formula	space group	case	theory	atomic volume [Å^3/atom]	experiment
tetragonal Hf5TaPd8	P4/mmm	-	r²SCAN	17	-
monoclinic ordered Sn0.5Ge0.5Te	P2_1/c	-	r2SCAN+rVV10	30	-
monoclinic SnNb8O21	P2/c	-	r²SCAN	12	-
CuHf2BTe2	P3m1	-	r²SCAN	20	-
LiNb2S4	R-3m	-	r2SCAN+rVV10	17	-
monoclinic Ce2AlN3	C2/c	-	r²SCAN	15	-
LiAlSnSiN4	I-4	-	r²SCAN	11	-
cubic Zr15Ni16Sn16Sb	I-43m	-	r²SCAN	19	-
orthorhombic SrLaInSeS3	Pnma	-	r2SCAN+rVV10	25	-
cubic IrAl	P2_13	-	r²SCAN	14	-
GeSi5N8	P-1	-	r²SCAN	11	-
rhombohedral GaAlO3	R3c	-	HSE	9	-
trigonal ordered Hg0.5Cd0.5S	P3m1	-	r2SCAN+rVV10	25	-
rhombohedral Cd2InTaO6	R3	without spin polarization	r²SCAN	13	-
cubic magnesium orthosilicate	Fd-3m	-	r²SCAN	9	volume = 9.36 Å³/atom (diffraction)
orthorhombic Na2Th2Ir5Si5	Amm2	-	r2SCAN+rVV10	18	-